Calculated properties

* Ni1 Pt1 Ru2 in P2/m, No. 10, at 3 GPa: r²SCAN near-Fermi-level density of states (DOS, window half-width ≈ 0.2 eV) 1.441 states/eV per atom, average v_F 3.185 10⁵ m/s
* N4 V1 Zr3 in Pm-3m, No. 221, +1% biaxial strain in the (001) plane: PW91 magnetic moment per atom 0.00 μB/atom
* Al6 As1 Sb5 in Cm, No. 8: PBE+D3 mean atomic volume 28.7 Å3/atom
* Fe2 Mn1 Pt1 in Pmm2, No. 25, +3% uniaxial strain along [010]: revTPSS near-Fermi-level density of states (DOS, window half-width ≈ 0.2 eV) 0.651 states/eV per atom, spin polarisation in the vicinity of the Fermi level -38.00 %, largest atomic spin magnetic moment 3.458 Bohr magnetons
* Pb1 Si6 Sn1 in P-42m, No. 111: GGA-PBEsol (remark: without LO-TO splitting) highest-frequency Γ mode without LO–TO splitting 453 cm-1
* Al2 O6 Sr1 Zr1 in R32, No. 155: PET-MAD-S 1.6 (machine-learned potential) mean atomic volume 10.2 Å3/atom
* ScTaP2Cl2 in R-3m, on the lattice of GdTaP2Cl2: r²SCAN theoretical band-gap energy 0.00 eV
* BaSrF4 in P4/mmm: GGA-PBE total (electronic + ionic) dielectric constant 8.6
* carbon in Fd-3m, No. 227, +3.6% biaxial strain in the (001) plane, other dimensions held: GGA-PBEsol average of the two in-plane principal stresses (tension taken as positive) 37.89 GPa
* Bi1 Sb1 Se1 Te2 in Cm, No. 8, +3% biaxial strain in the (001) plane, other dimensions held: PBE+D3 theoretical band-gap energy 0.21 eV
* O16 Pb2 Zr7 in R-3, No. 148: GGA-PBEsol (remark: doubtful) electron effective mass m* 0.84 m₀
* body-centered cubic silver: GGA-PBE mean atomic volume 18.0 Å3/atom [measured: Ag (Fm-3m): volume 17.06 Å³/atom (diffraction)]